PBE0 run on trigonal ScInGaN₃ (P3m1), uniaxial [0001] strain of +1.5%, laterally clamped finished: calculated minimum direct band gap = 3.385 eV
HISS run on tetragonal gallium(III) telluride (Ga₂Te₃) (I4₁md), under biaxial strain of +1.5% in the (001) plane, other dimensions fixed finished: calculated minimum direct band gap = 2.141 eV
HSEsol run on Cd3HgS2Te2 (P3m1) finished: calculated minimum direct band gap = 0.457 eV, hole conductivity effective mass (directional harmonic mean) = 0.193 m_0
DFT-LDA run on monoclinic ScInW₂N₆ (Pm), under biaxial strain of -1% in the (100) plane finished: calculated minimum direct band gap = 1.383 eV
HSE06 hybrid DFT run on Rb2SeCl6 (Fm-3m) finished: calculated minimum direct band gap = 3.483 eV
DSH run on Rb2CsKAg4Te4 (C2/m) finished: calculated minimum direct band gap = 1.823 eV
LC-ωPBE run on tetragonal RbNa₂CuO₂ (I4/mmm), at the lattice parameters of CsNa₂CuO₂ finished: calculated minimum direct band gap = 9.034 eV
HLE17 run on Y2InTaO7 (Ama2) finished: calculated minimum direct band gap = 3.893 eV
r²SCAN+D3(BJ) run on Ba4Hf3O10 (I4/mmm), at 4 GPa finished: calculated minimum direct band gap = 4.277 eV
HSE06 hybrid DFT run on rhombohedral Sn₂Ge₃SiN₈ (R3m), +1.5% uniaxial strain parallel to [0001] finished: calculated minimum direct band gap = 2.611 eV
optB86b-vdW run on tetragonal KLi₂BiS₄ (I-42m) finished: calculated minimum direct band gap = 1.062 eV
DFT-LDA run on hexagonal xenon (Xe) (P6₃/mmc), under 4.5 GPa finished: calculated minimum direct band gap = 6.278 eV; vs experiment: Xe (Fm-3m) at ambient pressure: band gap 9.28 eV (experimental value quoted from Haensel et al.)
DFT-LDA run on orthorhombic LiTlCl₂ (Cmcm), under biaxial strain of +3% in the (010) plane finished: calculated minimum direct band gap = 3.590 eV
PBEsol0 run on trigonal tin carbide (SnC) (P3m1), under biaxial strain of +0.8% in the (0001) plane finished: calculated minimum direct band gap = 2.165 eV
PBEsol0 run on cubic KBaLaWO₆ (F-43m) finished: calculated minimum direct band gap = 4.609 eV
DD-r²SCANH run on monoclinic RbLiCd₃O₄ (Cm), +1% uniaxial strain parallel to [010] finished: calculated minimum direct band gap = 2.868 eV
HSE06 hybrid DFT run on rhombohedral germanium telluride, +1% uniaxial strain parallel to [1-100] finished: calculated minimum direct band gap = 1.018 eV, energy relative to the unstrained structure = 0.574 meV/atom, stress along the uniaxial loading direction (positive for tension) = 0.668 GPa
optB88-vdW run on Ga2AlP2As (Cm), -0.8% uniaxial strain along [100] finished: calculated minimum direct band gap = 1.383 eV
evGW0@r²SCAN run on trigonal HIrS₂ (P3m1) finished: calculated minimum direct band gap = 2.769 eV
PBEsol+D3(BJ) run on rhombohedral zinc oxide (ZnO) (R3m) finished: calculated minimum direct band gap = 0.879 eV; vs experiment: ZnO (P63mc): band gap 3.2 eV (bulk)
HSE06 hybrid DFT run on trigonal silicon carbide (SiC) (P3m1), uniaxial [11-20] strain of +3%, laterally clamped finished: calculated minimum direct band gap = 3.782 eV, energy relative to the unstrained structure = 14.60 meV/atom, stress along the uniaxial loading direction (positive for tension) = 14.76 GPa; vs experiment: unstrained SiC (3C, F-43m): smallest direct gap 6.0 eV (298 K)
HSE03 run on monoclinic Mg₃PBr₃ (Pm) finished: calculated minimum direct band gap = 2.646 eV
N12-SX run on trigonal Mg₂HgZn₃Te₆ (P3m1) finished: calculated minimum direct band gap = 1.372 eV
DD-RSH-CAM+SOC run on tetragonal lanthanum copper oxyselenide (LaCuOSe) (P4/nmm), at the lattice parameters of LaCuOTe finished: calculated minimum direct band gap = 2.624 eV; vs experiment: unstrained LaCuOSe (ZrCuSiAs type, P4/nmm): band gap 2.8 eV
r2SCAN meta-GGA run on monoclinic sodium stannate (Na₂SnO₃) (C2/c) finished: calculated minimum direct band gap = 2.580 eV
HSE06 hybrid DFT run on trigonal SnNbAsO₆ (P312) finished: calculated minimum direct band gap = 2.623 eV, hole conductivity effective mass (directional harmonic mean) = 1.515 m_0
AK13 run on monoclinic magnesium acetylide (MgC₂) (C2/m) finished: calculated minimum direct band gap = 4.316 eV
HSE06 hybrid DFT run on RuIn3 (P42/mnm), -2.4% biaxial strain in the (110) plane finished: calculated minimum direct band gap = 0.866 eV
DFT (PBEsol) run on CsPdCl3 (C2/m) finished: calculated minimum direct band gap = 1.537 eV
LMBJ run on rhombohedral Rb₃NbSeTe₃ (R3m), under biaxial strain of +2.4% in the (0001) plane finished: calculated minimum direct band gap = 1.705 eV
B1WC run on tetragonal Au₂BrI (P4₂cm) finished: calculated minimum direct band gap = 2.471 eV
HSE06+D3(BJ) run on 3R-tungsten disulfide, uniaxial [1-100] strain of +2.4%, laterally clamped finished: calculated minimum direct band gap = 2.145 eV; vs experiment: unstrained WS2 (3R, R3m): smallest direct gap 2.06 eV (77 K, A exciton transition energy, exciton binding not added)